Calculations on TaTi2C3 (Immm) with PBE yield a lattice constant a of 3.103 Å, a lattice constant b of 4.392 Å, a lattice constant c of 9.303 Å, a density of 8.192 g/cm³ and a mean distance to the nearest neighbour of 2.182 Å.
With PBEsol, we obtain for MgZnO2 (C2) ([010] axis strained uniaxially by -0.75%) a lattice constant a of 4.588 Å, a lattice constant b of 13.50 Å, a lattice constant c of 4.589 Å, a density of 4.265 g/cm³, a mean distance to the nearest neighbour of 1.969 Å and a shortest distance from Mg to its first shell of neighbours of 1.964 Å.
With PBEsol, we obtain for Ga2Al2GeO8 (Cm) ([001] axis strained uniaxially by +2%) a lattice constant a of 11.96 Å, a lattice constant b of 2.958 Å, a lattice constant c of 9.483 Å, a density of 4.789 g/cm³, a mean distance to the nearest neighbour of 1.834 Å and a shortest distance from O to its first shell of neighbours of 1.767 Å.
Calculations on VNbO4 (Cmmm) (biaxially strained by -1.6% in the (001) plane) with PBEsol yield a lattice constant a of 6.464 Å, a lattice constant b of 6.554 Å, a lattice constant c of 3.003 Å, a density of 5.425 g/cm³, a mean distance to the nearest neighbour of 1.959 Å and a shortest distance from Nb to its first shell of neighbours of 1.971 Å.
Calculations on BaSr2Ge3O9 (P4/mmm) (biaxially strained by +3% in the (110) plane) with r2SCAN yield a lattice constant a of 3.881 Å, a lattice constant c of 11.88 Å, a density of 6.261 g/cm³, a mean distance to the nearest neighbour of 2.098 Å, a shortest distance from Ba to its first shell of neighbours of 2.686 Å and a longest distance from Ba to its first shell of neighbours of 2.845 Å.
With r2SCAN+D3(BJ), we obtain for In2TeSe (R3m) (at 2 GPa) a lattice constant a of 4.110 Å, a lattice constant c of 25.05 Å, a density of 5.930 g/cm³, a mean distance to the nearest neighbour of 2.714 Å, a shortest distance from Se to its first shell of neighbours of 2.659 Å and a longest distance from Se to its first shell of neighbours of 2.659 Å.
Calculations on ZnCdPbO3 (P4mm) with r2SCAN+rVV10 yield a lattice constant a of 4.047 Å, a lattice constant c of 11.56 Å, a density of 7.594 g/cm³ and a mean distance to the nearest neighbour of 2.153 Å.
Calculations on KCu2NbSe4 (Ama2) (biaxially strained by -0.8% in the (001) plane) with PBE yield a lattice constant a of 7.773 Å, a lattice constant b of 19.17 Å, a lattice constant c of 5.747 Å, a density of 4.461 g/cm³, a mean distance to the nearest neighbour of 2.568 Å and a shortest distance from Nb to its first shell of neighbours of 2.423 Å. In experiments on KCu2NbSe4 (Ama2), a = 7.645, b = 18.791, c = 5.663 Å (single crystal, 106 K, single-crystal X-ray diffraction, on the paper's own axes).
Calculations on a sheet of ScSnSbS4 with r2SCAN yield a lattice constant a of 3.887 Å, a mean distance to the nearest neighbour of 2.684 Å and a height between the outermost atoms of 9.607 Å.
Calculations on GeSc2TeS3 (Imm2) (biaxially strained by +1.2% in the (001) plane) with LDA yield a lattice constant a of 5.396 Å, a lattice constant b of 5.444 Å, a lattice constant c of 10.31 Å, a density of 4.238 g/cm³, a mean distance to the nearest neighbour of 2.467 Å and a shortest distance from Te to its first shell of neighbours of 2.742 Å.
Calculations on PtPdNi2 (I-4m2) with PBEsol yield a lattice constant a of 3.675 Å, a lattice constant c of 7.542 Å, a density of 13.66 g/cm³ and a mean distance to the nearest neighbour of 2.599 Å.
With PBEsol, we obtain for fluorite PrO2 (Fm-3m) (at 12 GPa) a lattice constant a of 5.256 Å, a density of 7.910 g/cm³, a mean distance to the nearest neighbour of 2.276 Å, a shortest distance from Pr to its first shell of neighbours of 2.276 Å, a longest distance from Pr to its first shell of neighbours of 2.276 Å and a change in volume of -5.532 %. Experimentally, PrO2 (fluorite type (C1), Fm-3m) at ambient pressure has a = 5.39 Å.
Calculations on VCoNiSi3 (R3m) (+1.2% uniaxial strain along [0001]) with r2SCAN yield a lattice constant a of 3.771 Å, a lattice constant c of 38.08 Å, a density of 5.372 g/cm³, a mean distance to the nearest neighbour of 2.319 Å, a shortest distance from V to its first shell of neighbours of 2.308 Å and a longest distance from V to its first shell of neighbours of 2.694 Å.
Calculations on Mo3ReS6Se2 (P3m1) with r2SCAN+D3(BJ) yield a lattice constant a of 3.191 Å, a lattice constant c of 24.96 Å, a density of 6.219 g/cm³, a mean distance to the nearest neighbour of 2.419 Å, a shortest distance from S to its first shell of neighbours of 2.362 Å and a longest distance from S to its first shell of neighbours of 2.408 Å.
Calculations on Pb2ZrHfO6 (Pmm2) ([001] axis strained uniaxially by -0.8%) with PBE yield a lattice constant a of 4.165 Å, a lattice constant b of 8.334 Å, a lattice constant c of 4.231 Å, a density of 8.822 g/cm³, a mean distance to the nearest neighbour of 2.152 Å and a shortest distance from O to its first shell of neighbours of 1.987 Å.
Calculations on cristobalite-type BAsO4 with PBEsol yield a lattice constant a of 4.523 Å, a lattice constant c of 6.809 Å, a density of 3.569 g/cm³ and a mean distance to the nearest neighbour of 1.513 Å. Experimentally, BAsO4 (I-4) has a = 4.466, c = 6.814 Å (diffraction) and a density of 3.642 g/cm³ (tetragonal, calculated from X-ray cell).
With PBEsol, we obtain for Mg4SSeTe2 (P-42m) (+1% biaxial strain in the (001) plane) a lattice constant a of 6.191 Å, a lattice constant c of 5.978 Å, a density of 3.359 g/cm³, a mean distance to the nearest neighbour of 2.578 Å, a shortest distance from Mg to its first shell of neighbours of 2.501 Å and a longest distance from Mg to its first shell of neighbours of 2.757 Å.
With PBEsol, we obtain for Fe3CoNi3 (Cm) a lattice constant a of 7.875 Å, a lattice constant b of 3.485 Å, a lattice constant c of 5.529 Å, a density of 8.889 g/cm³, a mean distance to the nearest neighbour of 2.444 Å and a β of the conventional cell of 97.64 °.
Calculations on MoSTe (R3m) with PBE+D3(BJ) yield a lattice constant a of 3.328 Å, a lattice constant c of 19.13 Å, a density of 6.942 g/cm³, a mean distance to the nearest neighbour of 2.516 Å, a shortest distance from S to its first shell of neighbours of 2.419 Å and a longest distance from S to its first shell of neighbours of 2.419 Å.
With r2SCAN+rVV10, we obtain for PbSnSSe (P-6m2) (pressure: 0.5 GPa) a lattice constant a of 3.835 Å, a lattice constant c of 21.57 Å, a density of 5.282 g/cm³, a mean distance to the nearest neighbour of 2.684 Å, a shortest distance from Sn to its first shell of neighbours of 2.710 Å and a longest distance from Sn to its first shell of neighbours of 2.710 Å.
With PBE, we obtain for AuAgZn6 (R-3m) a lattice constant a of 4.446 Å, a lattice constant c of 21.88 Å, a density of 9.273 g/cm³, a mean distance to the nearest neighbour of 2.709 Å, a shortest distance from Zn to its first shell of neighbours of 2.698 Å and a longest distance from Zn to its first shell of neighbours of 3.183 Å.
Calculations on Mg2AsI (R3m) ([11-20] axis strained uniaxially by -1.5%) with PBEsol yield a lattice constant a of 4.431 Å, a lattice constant c of 22.19 Å, a density of 3.346 g/cm³, a mean distance to the nearest neighbour of 2.604 Å, a shortest distance from I to its first shell of neighbours of 2.934 Å and a longest distance from I to its first shell of neighbours of 3.309 Å.
With PBEsol, we obtain for Zr2GeSiO8 (I-4) (biaxially strained by -1% in the (001) plane) a lattice constant a of 4.750 Å, a lattice constant c of 10.59 Å, a density of 5.713 g/cm³, a mean distance to the nearest neighbour of 1.778 Å, a shortest distance from O to its first shell of neighbours of 1.657 Å and a longest distance from O to its first shell of neighbours of 1.763 Å.
With LDA, we obtain for Pt6Ge2Si (P-62m) a lattice constant a of 6.587 Å, a lattice constant c of 3.523 Å, a density of 16.86 g/cm³, a mean distance to the nearest neighbour of 2.464 Å, a shortest distance from Ge to its first shell of neighbours of 2.437 Å and a longest distance from Ge to its first shell of neighbours of 2.711 Å.